1. antifluorite lithium telluride, -0.5% biaxial strain in the (001) plane: LC-ωPBE (remark: without LO-TO splitting) highest zone-center phonon frequency 326 cm-1
2. monoclinic ZnTeO4 (space group P2/c, No. 13), +3.6% biaxial strain in the (010) plane: HSE06 (remark: without LO-TO splitting) highest zone-center phonon frequency 774 cm-1
3. trigonal Ba3Se2Te (space group P-3m1, No. 164): r²SCAN (remark: without LO-TO splitting) highest zone-center phonon frequency 149 cm-1
4. orthorhombic In2Al3As5 (indium aluminum arsenide) (space group Imm2, No. 44): GGA-PBEsol (remark: without LO-TO splitting) highest zone-center phonon frequency 350 cm-1
5. trigonal Nb3V3C2N4 (space group P3m1, No. 156): GGA-PBEsol (remark: without LO-TO splitting) highest zone-center phonon frequency 709 cm-1
6. tetragonal LaPdAs (lanthanum palladium arsenide) (space group I41md, No. 109): GGA-PBEsol (remark: without LO-TO splitting) highest zone-center phonon frequency 241 cm-1
7. tetragonal intermetallic MnFe2Al3 (space group P4/mmm, No. 123), at 8 GPa: PET-OMat-S (machine-learned potential) (remark: without LO-TO splitting) highest zone-center phonon frequency 369 cm-1
8. rhombohedral Ti6GaN (titanium gallium nitride) (space group R-3, No. 148): MACE-MPA-0 (machine-learned potential) (remark: without LO-TO splitting) highest zone-center phonon frequency 505 cm-1
9. orthorhombic BeZn2Se3 (beryllium zinc selenide) (space group Imm2, No. 44): GGA-PBEsol (remark: without LO-TO splitting) highest zone-center phonon frequency 492 cm-1; vs lab value: BeZn2Se3 (alloy, F-43m): highest zone-centre phonon = 466 cm⁻¹ (Raman backscattering)
10. TiPd7 (space group Fm-3m), +3% biaxial strain in the (001) plane: GGA-PBEsol (remark: without LO-TO splitting) highest zone-center phonon frequency 234 cm-1
11. W2CrFe (space group Fm-3m), on the lattice of Ta2CrFe: r²SCAN (remark: without LO-TO splitting) highest zone-center phonon frequency 265 cm-1
12. hexagonal intermetallic TiPdPt (space group P63/mmc, No. 194): PET-OMAD-S (machine-learned potential) (remark: without LO-TO splitting) highest zone-center phonon frequency 256 cm-1